Computed values

tetragonal GdB9 (space group P4/mmm) by r²SCAN => largest site-resolved magnetic moment 6.96 μB, magnetic polarization J 0.77 T, absolute value of the spin polarization at EF 27 %, energy gain of the FM state over the most stable alternative spin configuration 0.0 meV per magnetic atom
VRh3Ge2 (space group Pmc21) by r²SCAN => largest site-resolved magnetic moment 1.97 μB, magnetic polarization J 0.36 T, absolute value of the spin polarization at EF 21 %, energy gain of the FM state over the most stable alternative spin configuration 3 meV per magnetic atom
hexagonal CuZrNb2Se6 (space group P63/mcm) by r2SCAN+rVV10 (remark: the magnetic order is undecided) => largest site-resolved magnetic moment 0.56 μB, magnetic polarization J 0.14 T, absolute value of the spin polarization at EF 32 %, energy gain of the FM state over the most stable alternative spin configuration 3 meV per magnetic atom
monoclinic manganese carbonate (MnCO3) (space group P2/c) by r2SCAN+U+rVV10 => largest site-resolved magnetic moment 4.26 μB, magnetic polarization J 0.00 T, energy gain of the FM state over the most stable alternative spin configuration -9 meV per magnetic atom [expt.: MnCO3 (calcite, R-3c): ordered moment 5 μB (for Mn)]
tetragonal ScZr2Ge2 (space group P4/mbm) by r²SCAN => largest site-resolved magnetic moment 0.19 μB, magnetic polarization J 0.10 T, absolute value of the spin polarization at EF 24 %, energy gain of the FM state over the most stable alternative spin configuration 8 meV per magnetic atom
tetragonal Mn2PtGa (space group I4/mmm) by r²SCAN => largest site-resolved magnetic moment 3.85 μB, magnetic polarization J 0.00 T, absolute value of the spin polarization at EF 0.0 %, energy gain of the FM state over the most stable alternative spin configuration -88.5 meV per magnetic atom
monoclinic GdGaUO6 (space group P21) by r²SCAN => largest site-resolved magnetic moment 6.87 μB, magnetic polarization J 0.00 T, energy gain of the FM state over the most stable alternative spin configuration -1 meV per magnetic atom
cubic MnRhP (space group F-43m) by r²SCAN => largest site-resolved magnetic moment 3.52 μB, magnetic polarization J 0.81 T, absolute value of the spin polarization at EF 51 %, energy gain of the FM state over the most stable alternative spin configuration 47 meV per magnetic atom [expt.: MnRhP (P-62m): saturation moment per atom 1 μB (4.2 K, magnetization)]
monoclinic HfMoI2Br5 (space group Pc) by r2SCAN+U+rVV10 => largest site-resolved magnetic moment 2.29 μB, magnetic polarization J 0.00 T, energy gain of the FM state over the most stable alternative spin configuration -121 meV per magnetic atom
tetragonal Cu3NiS4 (space group I-42m) by r²SCAN (remark: the magnetic order is undecided) => largest site-resolved magnetic moment 1.04 μB, magnetic polarization J 0.13 T, absolute value of the spin polarization at EF 7 %, energy gain of the FM state over the most stable alternative spin configuration 4 meV per magnetic atom
tetragonal LiRuBrF5 (space group P4/n) by r2SCAN+rVV10 => largest site-resolved magnetic moment 1.52 μB, magnetic polarization J 0.00 T, energy gain of the FM state over the most stable alternative spin configuration -39 meV per magnetic atom
Y4NiMn3O12 (space group P-1) by r2SCAN+rVV10 => largest site-resolved magnetic moment 3.27 μB, magnetic polarization J 0.70 T, absolute value of the spin polarization at EF 100 %, energy gain of the FM state over the most stable alternative spin configuration 7 meV per magnetic atom
skutterudite CeFe4As12 by r²SCAN => largest site-resolved magnetic moment 0.69 μB, magnetic polarization J 0.00 T, absolute value of the spin polarization at EF 100 %
VWO4 (space group I41md) by r²SCAN => largest site-resolved magnetic moment 1.69 μB, magnetic polarization J 0.54 T, absolute value of the spin polarization at EF 100 %, energy gain of the FM state over the most stable alternative spin configuration 7 meV per magnetic atom
NiSb2O4 (space group P42/mbc) by r2SCAN+U => largest site-resolved magnetic moment 1.70 μB, magnetic polarization J 0.00 T, energy gain of the FM state over the most stable alternative spin configuration -6 meV per magnetic atom
tetragonal Mn2CoGe2 (space group I4/mmm) by r²SCAN => largest site-resolved magnetic moment 3.33 μB, magnetic polarization J 0.00 T, absolute value of the spin polarization at EF 0.0 %, energy gain of the FM state over the most stable alternative spin configuration -70 meV per magnetic atom